Simulation summary

compound  symmetry  system  method  remark  result  expt.
Al$_{8}$P$_{5}$Sb$_{3}$  Pm, monoclinic  biaxially strained by +2.25% in the (010) plane  DFT-HSE06  -  calculated lowest direct bandgap 1.114 eV; total energy per atom referenced to zero strain 11.31 meV per atom; mean in-plane normal stress in the tension-positive convention 3.375 GPa  -
scheelite-type YAsO4  I41/a  -  DFT-PBEsol  -  ε$_{s}$ 13.3  -
NbP  Pnma, orthorhombic  -  DFT-PBEsol  without LO-TO splitting  highest phonon wavenumber at q = 0 (without LO–TO splitting) 391 1/cm  NbP (non-centrosymmetric body-centred tetragonal (NbAs type), I41md): highest zone-centre phonon 389.2 cm⁻¹ (single crystal, 300 K, polarized micro-Raman)
GaHgZnKSe$_{4}$  I$\bar{4}$, tetragonal  -  DFT-HSE06  -  highest Γ-point phonon frequency of the simulation cell 229.7 1/cm  -
tetragonal Br1 Cs2 I1 Li2 O1  I4mm  -  DFT-r2SCAN  -  density ρ 4.078 g/cm^3; average nearest-neighbour interatomic distance 2.718 Å; unit cell dimension a 4.778 Å; length of lattice vector c 17.92 Å; mean bond length between the Li site and its 2 nearest neighbours 2.389 Å  -
GaScN$_{2}$  P2/m, monoclinic  biaxially strained by -2.4% in the (100) plane  DFT-PBEsol  -  volume 10.0 Å³/atom  -
SrRbCsSe$_{2}$O$_{8}$  R3m, rhombohedral  -  DFT-r2SCAN  -  highest Γ-point phonon frequency of the simulation cell 909.9 1/cm  -
SnTaBa$_{2}$O$_{6}$  P4/mmm, tetragonal  8 GPa  DFT-HSE06  -  mean density of states in a window of roughly ±0.2 eV centred on E$_{F}$ 0.134 states/eV per atom  -
PbSn2ZnS4  Cm  +1.5% biaxial strain in the (100) plane  DFT-r2SCAN  -  ε$_{s}$ 22.4  -
Mg2Mn5STe6  R3m  on the lattice of Mg2Zn5STe6  DFT-r2SCAN  -  lowest Γ-point phonon frequency excluding acoustic modes (imaginary reported as negative) 14.64 1/cm  -
InTlS  Cmcm, orthorhombic  biaxially strained by -2.4% in the (001) plane  DFT-HSE06  -  volume 27.8 Å³/atom  -
Mn$_{2}$La$_{2}$O$_{3}$Te$_{2}$  I4/mmm, tetragonal  keeping the La$_{2}$Mn$_{2}$O$_{3}$Se$_{2}$ lattice  LAK  -  net magnetic moment μ 0.00 μB per atom  -
Sr3SSe2  P-3m1  -0.5% uniaxial strain along [1-100]  PET-MAD-S 1.6 (machine-learned potential)  -  lowest Γ-point phonon frequency excluding acoustic modes (imaginary reported as negative) 78.50 1/cm  -
GaNiMo  I4mm, tetragonal  -  optPBE-vdW  -  mean density of states in a window of roughly ±0.2 eV centred on E$_{F}$ 0.690 states/eV per atom; average v$_{F}$ 3.652 10⁵ m/s; direction-averaged ω$_{p}$ 4.854 eV; intraband plasma frequency ω$_{p}$ (E ∥ ab) 5.213 eV; c-axis Drude plasma frequency 4.041 eV; ρ$_{0λ}$ averaged over transport directions 9.705 10⁻¹⁶ Ω m²  -
Ga$_{4}$PAsSb$_{2}$  I$\bar{4}$, tetragonal  -  PET-MAD-S 1.6 (machine-learned potential)  -  formation energy from the elements -0.33 eV/atom  -
Ti2AgAl3  Cmmm  -  DFT-HSE06  -  lowest Γ-point phonon frequency excluding acoustic modes (imaginary reported as negative) 116.4 1/cm  -
AlGa$_{2}$LuO$_{6}$  R$\bar{3}$, rhombohedral  -  MACE-MPA-0 (machine-learned potential)  -  Voigt–Reuss–Hill shear modulus 86.06 GPa; VRH Young's modulus 219.0 GPa; elastic modulus C$_{11}$ 343.4 GPa; elastic modulus C$_{12}$ 133.6 GPa; elastic modulus C$_{13}$ 69.99 GPa; elastic modulus C$_{33}$ 247.9 GPa  -
RuCu3  Pmmm  -  PET-MAD-S 1.6 (machine-learned potential)  without LO-TO splitting  highest phonon wavenumber at q = 0 (without LO–TO splitting) 241 1/cm  -
La2NiGa  R3m  -  DFT-PBEsol  without LO-TO splitting  highest phonon wavenumber at q = 0 (without LO–TO splitting) 207 1/cm  -
Ba2TlSbO6  I4/m  at 4 GPa  DFT-r2SCAN  -  calculated lowest direct bandgap 1.061 eV  -
CoSiN$_{2}$  P6$_{3}$/mmc, hexagonal  keeping the CoCN$_{2}$ lattice  vdW-DF2  -  mean density of states in a window of roughly ±0.2 eV centred on E$_{F}$ 0.580 states/eV per atom  -
Al$_{4}$MgAs$_{4}$Se  R3m, rhombohedral  -  evGW0@r2SCAN  -  calculated lowest direct bandgap 2.892 eV  -
ScKS2  R-3m  -  DFT-HSE06  -  calculated lowest direct bandgap 3.727 eV  -
FeMnSi$_{8}$  Cmmm, orthorhombic  -  DFT-HSE06  doubtful  formation energy from the elements 0.15 eV/atom  -